Formula & Symmetry & System & Theory & Remark & Result & observed \\
\hline
iridarsenite (As$_2$Ir) & - & - & r2SCAN0 & - & lattice constant a 6.033 Å; lattice constant b 6.049 Å; lattice constant c 6.134 Å; cell angle β 113.03 degrees & a = 6.055, b = 6.072, c = 6.159 Å (powder, on the paper's own axes) \\
cubic Laves phase LaPt$_2$ & - & - & BEEF-vdW & - & formation energy -1.1 eV per atom & - \\
rock-salt SnTe & Fm-3m & - & DFT (r2SCAN) & - & lattice constant a 6.372 Å & a = 6.325 Å (NaCl type) \\
Cs2AgBiCl6 double perovskite & Fm-3m & - & HSEsol & - & elastic constant C33 47.2 GPa; elastic constant C44 8.2 GPa; elastic constant C66 8.2 GPa & C44 = 8.55 GPa (single crystal, 293 K, Brillouin light scattering) \\
fluorite CdF$_2$ & - & - & BEEF-vdW & - & longitudinal speed of sound 4.48 km/s; transverse speed of sound 2.08 km/s; Debye temperature 279 K & longitudinal speed of sound = 4.829 km/s (fluorite, 295 K, Hill average of single-crystal constants, ultrasonic pulse), transverse speed of sound = 2.274 km/s (fluorite, 295 K, Hill average of single-crystal constants, ultrasonic pulse), Debye temperature = 337 K (fluorite, from elastic constants) \\
tetragonal Na$_3$S$_4$Sb & P-42$_1$c, no. 114 & - & DFT-PBEsol & - & volume 23 Å³ per atom & volume = 23.39 Å³/atom (diffraction) \\
Na2MoO4 & Fd-3m & - & DFT (LDA) & - & computed band gap 4.5 eV & optical gap = 4.57 eV (absorption edge from [F(R)hv]^2 plot, UV-Vis diffuse reflectance) \\
orthorhombic Ag$_{11}$KO$_{16}$V$_4$ & Pbca, no. 61 & - & HSEsol & - & volume 14 Å³ per atom & - \\
C14 Laves phase Fe$_2$Nb & - & - & B3LYP & - & volume 14 Å³ per atom & - \\
triclinic S$_{11}$Ta$_2$Tl$_4$ & P-1, no. 2 & cell and ions relaxed in r2SCAN+rVV10 & an optimally tuned hybrid with spin-orbit coupling & - & computed band gap 2.3 eV & - \\
tetragonal As$_2$BaMn$_2$ & I4/mmm, no. 139 & structure from r2SCAN relaxation & hybrid DFT (HSE06) & - & computed least direct gap 1.33 eV & - \\
ScPd & Pm-3m & - & vdW-DF2 & - & lattice constant a 3.382 Å & a = 3.282 Å (CsCl type) \\
trigonal AlCaF$_6$Li & P-31c, no. 163 & - & r2SCAN+D4 & - & volume 11 Å³ per atom & volume = 11.63 Å³/atom (diffraction) \\
CdP$_2$Si chalcopyrite & - & - & rVV10 & - & formation energy -0.2 eV per atom & formation enthalpy = -108.8 kJ/mol, or -0.2819 eV/atom \\
rocksalt MgS & - & - & vdW-DF-cx & - & elastic constant C33 151 GPa; elastic constant C44 54.6 GPa; elastic constant C66 54.6 GPa & - \\
rocksalt EuTe & - & - & PBE0 & in its own antiferromagnetic order & net magnetic moment 0.0 μB per atom & - \\
orthorhombic Au$_3$Hf & Pmmn, no. 59 & - & r2SCAN+D3 & - & volume 18 Å³ per atom & - \\
monoclinic In$_6$S$_7$ & P2$_1$/m, no. 11 & - & DFT-PBEsol & - & volume 23 Å³ per atom & volume = 22.86 Å³/atom (diffraction) \\
scheelite-type CaO$_4$W & - & - & r2SCAN+D4 & - & static dielectric constant 10 & static permittivity = 10.7 (powder, microwave permittivity measurement) \\
rocksalt AgBr & Fm-3m, no. 225 & - & hybrid DFT (HSE06) & - & Debye temperature 140 K & Debye temperature = 140 K (calorimetric, Debye fit near T = 0.3 theta) \\
cubic SZn & - & - & BEEF-vdW & - & formation energy -0.8 eV per atom & formation enthalpy = -205.98 kJ/mol (sphalerite, 298.15 K) \\
monoclinic K$_6$P$_5$S$_{20}$Yb$_3$ & C2/c, no. 15 & - & r2SCAN+rVV10 & - & spin moment of Yb 0.76 μB & - \\
pyrite FeS2 & Pa-3 & - & DFT-PBEsol & - & bulk modulus 183 GPa & bulk modulus = 142.7 GPa (pyrite, single crystal, 298 K, adiabatic) \\
hexagonal GeO$_2$ & - & - & r2SCANh & - & lattice constant a 4.990 Å; lattice constant c 5.660 Å & a = 4.985, c = 5.648 Å (trigonal) \\